First-principles data

Yb2Al3Sn3 [Cmmm]; r²SCAN; total magnetic moment per atom: 0.0 Bohr magnetons per atom
CsVF3 [R-3m]; r2SCAN+U; maximum local moment m_max: 2.26 Bohr magnetons; saturation magnetisation μ_0M_s: 0.00 T; energy of the lowest non-ferromagnetic order relative to the ferromagnetic state: -76 meV per magnetic atom
Co2Se2BrCl [Pmm2]; r2SCAN+rVV10; formation energy: -0.5 eV per atom
Nb4NiP [P4/mcc]; r²SCAN; formation energy: -0.5 eV per atom
Sr3Ru2O7F2 [P2/c]; r²SCAN; current spin polarization along the optimal direction: 0.0 %; max. AM spin splitting: 0.00 eV; average altermagnetic spin splitting: 0.000 eV; energy of the lowest non-altermagnetic order relative to the lowest altermagnetic order: -1.2 meV per magnetic atom
Ag5SbTe4 [Cmc2_1]; r2SCAN+rVV10; compression modulus: 38 GPa
Ba2LaRuO6 [R-3]; HSE; total magnetic moment per atom: 0.0 Bohr magnetons per atom
NaLaTi2O6 [Imma]; GGA-PBE; volume per atom: 13 Å³ per atom
MnGaIr2O5F3 [Pmn21]; r²SCAN; formation energy: -1.8 eV per atom
Lu4O5S [P2/m]; r²SCAN; total magnetic moment per atom: 0.0 Bohr magnetons per atom
Mn2B [Pnma]; r²SCAN; formation energy: -0.2 eV per atom [experimental value: Mn2B (tetragonal, I4/mcm): formation enthalpy = -91.6 kJ/mol (298 K)]
LiCrSiO4 [Imma]; r²SCAN; maximum local moment m_max: 2.39 Bohr magnetons; saturation magnetisation μ_0M_s: 0.00 T; energy of the lowest non-ferromagnetic order relative to the ferromagnetic state: -25 meV per magnetic atom
Ni6BP2 [P-62m], compare: mixture; BEEF-vdW against the same mixture; formation energy from competing phases (BEEF-vdW): -37 meV atom⁻¹
NaPrO2 [I4_1/amd]; r²SCAN; volume per atom: 16 Å³ per atom
VPt2Zn [I4/mmm]; r²SCAN; compression modulus: 200 GPa
Cs2(BF4)Cl [I4/mcm]; r²SCAN; E_compound − E_competing phases: 47 meV atom⁻¹
NaAu2Ga2 [I4/mmm]; r²SCAN; total magnetic moment per atom: 0.0 Bohr magnetons per atom
BaSm2O4 [Cmcm]; r²SCAN (remark: 4f levels left out); computed Eg: 3.2 eV
LiBO2 [Pca21]; r²SCAN; density: 2.89 g/cm3; E_compound − E_competing phases: -25 meV atom⁻¹; cohesive energy per atom: 5.92 eV per atom [experimental value: LiBO2 (phase not stated): density = 2.18 g/cm³ (298 K, monoclinic)]
PbFCl-type BaIF; rev-vdW-DF2; volume per atom: 28 Å³ per atom [experimental value: volume = 28.74 Å³/atom (diffraction)]
Ni3V2O8 [R-3m]; r2SCAN+U; volume per atom: 11 Å³ per atom [experimental value: Ni3V2O8 (Cmce): volume = 10.70 Å³/atom (299 K, diffraction)]
(C3H3N3)2(I2) [P-1]; r2SCAN+D4; volume per atom: 15 Å³ per atom
NbVO5 [Cm]; r²SCAN; computed lowest direct bandgap: 2.36 eV
Hf4CuSi2 [Cmmm]; r²SCAN; density: 11.48 g/cm3; cohesive energy per atom: 5.98 eV per atom; DOS at EF: 0.36 per eV per atom
Cs2BeSiO4 [Cm]; r2SCAN+rVV10; volume per atom: 18 Å³ per atom
B-Ta2O5, temperature: 1200; PET-MAD; mean linear thermal expansion coefficient from 300 to 1200 K by molecular dynamics with a universal interatomic potential: 5.7 10⁻⁶/K; α_max − α_min among the a, b and c axes (300 K to 1200 K, uMLIP-MD): 3.3 10⁻⁶/K
BiTeI [Pnma]; r2SCAN+rVV10; formation energy: -0.4 eV per atom [experimental value: BiTeI (P3m1): formation enthalpy = -82.58 kJ/mol (298 K, EMF data of Aliev and Babanly 2008)]
Cs5GdS4 [P42/nmc]; GGA-PBE; maximum local moment m_max: 6.91 Bohr magnetons; saturation magnetisation μ_0M_s: 0.15 T; energy of the lowest non-ferromagnetic order relative to the ferromagnetic state: 0.0 meV per magnetic atom
YSn [Pnma]; r²SCAN; total magnetic moment per atom: 0.0 Bohr magnetons per atom
MnC3S [C2/m]; r2SCAN+rVV10; volume per atom: 15 Å³ per atom
K2ZnCl4 [P21]; GGA-PBE; density: 2.18 g/cm3; E_compound − E_competing phases: -23 meV atom⁻¹; cohesive energy per atom: 2.92 eV per atom
Cs2KCuF6 [Fm-3m]; r²SCAN; volume per atom: 18 Å³ per atom